We ran GW (G₀W₀@PBE) on LiC (Immm) and found that its computed band gap is 5.47 eV.
Experimentally, unstrained Ga2PAs (alloy, F-43m) has a band gap of 2.0 eV (300 K). We ran HSE06@PBE on CuPt-ordered Ga2PAs (+1% axial strain in the [11-20] direction) and found that its computed band gap is 1.42 eV.
In experiments on unstrained PtSi (B31, Pnma), the band gap is 0 eV (a metal, no gap). When MnP-type platinum monosilicide (under biaxial strain of +2% in the (100) plane) is calculated with PBEsol, the computed band gap is 0.00 eV.
When tetragonal PdFe (P4/mmm) (in the NiFe lattice) is calculated with PW91, the computed band gap is 0.00 eV.
We ran WC on a freestanding sheet of CdPSe3 (ε_biax = +4% in plane) and found that its computed band gap is 0.99 eV.
We ran r2SCAN on hexagonal CeYCo6B4 (P6/mmm) (under biaxial strain of -3% in the (0001) plane) and found that its computed band gap is 0.00 eV.
As measured, unstrained HfSiO4 (amorphous) has a band gap of 6.0 eV. We ran HSE06@PBE on hexagonal hafnium orthosilicate (P-6m2) (under biaxial strain of -1.5% in the (0001) plane) and found that its computed band gap is 6.31 eV.
Experimentally, ZnGeN2 (Pna21) has a band gap of 3.42 eV (powder). We ran HSEsol on trigonal zinc germanium dinitride (P3m1) and found that its computed band gap is 0.51 eV.